Calculated properties

## tetragonal MgAl₂GeN₄ [#82], same cell size and shape as MgGa₂GeN₄
PBEsol results
electron band mass: 0.25 m_0

## rock-salt ZrN
rev-vdW-DF2 results
electronic density of states near the Fermi level (within about 0.2 eV): 0.338 states/eV per atom
mean Fermi velocity ⟨vF⟩: 10.07 10⁵ m/s
intraband plasma frequency ωp (isotropic average): 8.742 eV
bulk resistivity × MFP, directional mean: 6.718 10⁻¹⁶ Ω m²
experimental value: ZrN (Fm-3m): plasma energy 8.08 eV (film, Drude-Lorentz fit to a published dielectric function)

## In2AlP2As [I-4m2]
PET-OMAD-S (machine-learned potential) results
remark: without LO-TO splitting
highest optical phonon frequency at Γ: 393 1/cm

## cuprite (Cu₂O), under 15 GPa pressure
PBEsol results
V/N: 11.5 Å^3/atom
experimental value: Cu2O (Pn-3m) at ambient pressure: volume 12.97 Å³/atom (diffraction)